Calculated properties

GAM run on cubic boron monoarsenide finished: volume = 14 Å^3/atom; vs measured: volume 13.63 Å³/atom (diffraction)
DFT (PBEsol) run on monoclinic Ba3MoO6 (C2/m, monoclinic), ε_biax = +1.5% in the (001) plane finished: volume = 17 Å^3/atom
DFT (LDA) run on Nb6IrNi (Pm-3) finished: volume = 16 Å^3/atom
DFT (r2SCAN) run on La2W4SiGe3C2 (I4mm), -1.6% uniaxial strain along [110] finished: volume = 17 Å^3/atom
hybrid DFT (HSE06) run on tetragonal Ca8LiPd3 (P422, tetragonal) finished: volume = 30 Å^3/atom
optB88-vdW run on tetragonal ZnCdTe2 (P-4m2, tetragonal), m/n superlattice, m = 1, n = 1 finished: volume = 32 Å^3/atom
optB88-vdW run on monoclinic Y2H2SeS3 (Pm, monoclinic) finished: volume = 22 Å^3/atom
PET-OMat-S (machine-learned potential) run on orthorhombic WRh (Pmma, orthorhombic) finished: volume = 15 Å^3/atom
MS0 run on SnSi2Ge3 (P3m1), -1.5% biaxial strain in the (0001) plane finished: volume = 23 Å^3/atom
r²SCAN+D3(BJ)-ATM run on rhombohedral Cs3TlF4 (R3m, rhombohedral) finished: volume = 26 Å^3/atom
MACE-MPA-0 (machine-learned potential) run on tetragonal NaCdPSe4 (I-4, tetragonal) (remark: doubtful: it relaxed to a cell whose proportions differ from the given one's by over 8%) finished: volume = 32 Å^3/atom
PET-OMat-S (machine-learned potential) run on orthorhombic LaZn2GaAl (Imm2, orthorhombic) finished: volume = 20 Å^3/atom
DFT (PBEsol) run on Al3GaPAs2Sb (P1) finished: volume = 24 Å^3/atom
DFT (r2SCAN) run on cubic NaAu3HfTe4 (P-43m, cubic) finished: volume = 31 Å^3/atom
r²SCAN+rVV10 run on monoclinic Ba2LiMgAu4Zn4 (C2/m, monoclinic) finished: volume = 22 Å^3/atom
DFT (PBEsol) run on rhombohedral Eu4SeTe3 (R-3m, rhombohedral) finished: volume = 31 Å^3/atom